Simulation summary

Crystal, Space group, System, experiment, Method, Result
orthorhombic AlSiP3, Pnma, -, volume = 17.61 Å³/atom (diffraction), r²SCAN, volume 17.8 Å³/atom
tetragonal Sr3AlO4F, I4/mcm, -, -, r²SCAN, magnetic moment 0.00 μB/atom
monoclinic Co3Pd4, C2/m, -, -, r²SCAN, magnetic moment 1.07 μB/atom
orthorhombic Nb4Cr2Si5, Ibam, (110) surface, -, r²SCAN, work function 4.93 eV
tetragonal Zr4Co4Ge7, I4/mmm, -, -, r²SCAN, magnetic moment 0.00 μB/atom
rhombohedral ScInSe2, R-3m, -, -, "r2SCAN, of the electrons alone, at long wavelengths", refractive index 3.238; birefringence 0.304
CsTbBeSe3, Cmcm, temperature: 300, -, "Boltzmann equation in PET-OMat, on a structure that the potential relaxed and DFT didn't", "mean lattice thermal conductivity at 300 K by the Boltzmann equation in a learned potential 0.81 W/(m K); lattice thermal conductivity in its best direction at 300 K by the Boltzmann equation in a learned potential 1.20 W/(m K); lattice thermal conductivity in its worst direction at 300 K by the Boltzmann equation in a learned potential 0.39 W/(m K); ratio of the best direction's lattice thermal conductivity to the worst's at 300 K by the Boltzmann equation in a learned potential 3.10; mean lattice thermal conductivity with one isotope of each element at 300 K by the Boltzmann equation in a learned potential 0.82 W/(m K); mean width of the phonons, as a share of their frequency, at 300 K by the Boltzmann equation in a learned potential 7.80 %"
triclinic Ni9O10, P-1, -, -, r2SCAN+U, shear modulus 98 GPa; Young's modulus 250 GPa